Simulation summary

Q: What does HISS give for rhombohedral Mg5Ga intermetallic (space group No. 155)?
A: The near-Fermi-level density of states (DOS, window half-width ≈ 0.2 eV) is 0.320 states/eV per atom.

Task: estimate the DFT-r2SCAN result for MgTi2W (space group P4/mmm).
Answer: crystal density 7.101 g/cm^3, average distance from each atom to its closest neighbor 2.779 Å, cell length a 3.244 Å, c 6.753 Å and mean bond length between the W site and its 8 nearest neighbours 2.703 Å

Task: estimate the DFT-PBEsol result for tetragonal AlB4N5 (space group No. 119).
Answer: isotropic shear modulus μ (Hill approximation) 267.9 GPa, aggregate Young's modulus Y (VRH) 633.3 GPa, elastic modulus C11 771.5 GPa, elastic modulus C12 36.35 GPa and elastic modulus C13 173.6 GPa

Task: estimate the PET-OMat-S (machine-learned potential) result for tetragonal CaAgIn5 intermetallic (space group No. 123).
Answer: formation energy from the elements -0.2 eV per atom

Task: estimate the LAK result for Pt2Ag3Au3 (space group Fmmm).
Answer: near-Fermi-level density of states (DOS, window half-width ≈ 0.4 eV) 0.306 states/eV per atom

Task: estimate the BLYP result for tetragonal Co2NiAl3 intermetallic (space group No. 123).
Answer: near-Fermi-level density of states (DOS, window half-width ≈ 0.4 eV) 0.533 states/eV per atom

Task: estimate the DFT-r2SCAN result for trigonal KPdO6Br (space group No. 149).
Answer: formation energy from the elements -0.3 eV per atom

Task: estimate the LDA+SOC result for trigonal SnCd2SSe2 (space group No. 156).
Answer: near-Fermi-level density of states (DOS, window half-width ≈ 0.2 eV) 0.108 states/eV per atom

Q: What does DFT-PBEsol give for Mg7CdO8 (space group R-3m)?
A: The computed bandgap energy is 2.5 eV.

Q: What does DFT-HSE06 give for tetragonal magnesium lanthanum yttrium nitride (MgLa2YN) (space group No. 123)?
A: The frequency of the lowest Γ-point optical mode (negative values denote imaginary frequencies) is -91.73 cm^-1.

Task: estimate the BEEF-vdW result for tetragonal hafnium zirconium rhodium arsenide (HfZrRh2As2) (space group No. 115).
Answer: compression modulus 144 GPa

Q: What does DFT-HSE06 give for SnGeSi6 (space group Pmm2) (remark: without LO-TO splitting)?
A: The highest optical phonon frequency at Γ is 493 cm^-1.

Task: estimate the PET-OMat-S (machine-learned potential) result for Mg2ZnS3 (space group Cc) (remark: without LO-TO splitting).
Answer: highest optical phonon frequency at Γ 340 cm^-1

Q: What does DFT-r2SCAN give for tetragonal PdPt3 intermetallic (space group No. 139) (at the lattice parameters of PdCu3)?
A: The resistivity–mean free path product in the basal plane is 3.847 10⁻¹⁶ Ω m² and the ρλ along the c-axis is 4.316 10⁻¹⁶ Ω m².

Q: What does DFT-r2SCAN give for orthorhombic potassium lithium selenide (KLiSe) (space group No. 62)?
A: The mean atomic volume is 24 Å^3/atom.
Measurements on KLiSe (P4/nmm) find a volume of 24.62 Å³/atom (diffraction).

Q: What does MACE-MPA-0 (machine-learned potential) give for cubic Ba3GeO (space group No. 221)?
A: The mean atomic volume is 31 Å^3/atom.

Q: What does M08-SO give for Cd2V2O7 (space group C2/m)?
A: The computed bandgap energy is 7.2 eV.

Q: What does r2SCAN+D3(BJ) give for Ti2ZrS4Se2 (space group P3m1)?
A: The formation energy from the elements is -1.6 eV per atom.

Q: What does SCAN give for rhombohedral Ir4SbAs3Se4 (space group No. 146)?
A: The directionally averaged hole effective mass (harmonic mean) is 0.441 m0.

Task: estimate the TASK result for MgZn2S2Se (space group I-4m2) (+2.25% shear strain between [110] and [001]).
Answer: computed bandgap energy 3.7 eV

Task: estimate the DFT (LDA) result for rhombohedral magnesium nitride (Mg3N2) (space group No. 167) (at a pressure of 8 GPa).
Answer: mean atomic volume 11 Å^3/atom

Task: estimate the rVV10 result for SnBi4S7 (space group P-3m1) (+1.2% uniaxial strain along [11-20]).
Answer: frequency of the lowest Γ-point optical mode (negative values denote imaginary frequencies) 17.39 cm^-1

Task: estimate the DFT (LDA) result for rhombohedral Sc2SbSe (space group No. 160).
Answer: mean atomic volume 22 Å^3/atom

Q: What does PET-MAD-S 1.6 (machine-learned potential) give for orthorhombic Li2ZnCl2Br2 (space group No. 65)?
A: The formation energy from the elements is -1.7 eV per atom.